DFT results

According to HSE06+D3, Na₂Mg(CO₃)₂ in R3̄ has a computed band gap of 6.67 eV.
At the BEEF-vdW level, columbite calcium metaniobate shows a lattice constant a of 15.123 Å, a lattice constant b of 5.948 Å and a lattice constant c of 5.264 Å. In experiments on it, a = 14.981, b = 5.749, c = 5.224 Å (powder, X-ray diffraction, on the paper's own axes).
According to HSEsol, B2 LuIr in Pm3̄m has a spin moment of Ir of 0.00 μB.
According to r2SCAN, Reuss's bound at 300 K, CaSnSiO5 in C2/c has a bulk modulus of 116 GPa.
At the r2SCANh level, triclinic thallium antimony disulfide shows a static permittivity of 69.9. As measured, it has a static permittivity of 11.891 (300 K).
At the r2SCAN0 level, LBO (LiB3O5) in Pna21 (on the r2SCAN structure) shows a computed band gap of 9.47 eV. In experiments on it, the band gap is 7.75 eV (298 K, direct).
At the PBE0 level, β-gallium(III) nitride (remark: without LO-TO splitting) shows a top optical phonon of 551 cm⁻¹. In the lab, GaN (F-43m) shows a highest zone-centre phonon of 552 cm⁻¹.
According to revTPSS, C15 ScAl2 in Fd-3m has a lattice constant a of 7.539 Å. Measurements on ScAl2 (Fd-3m) find a = 7.579 Å (MgCu2 type).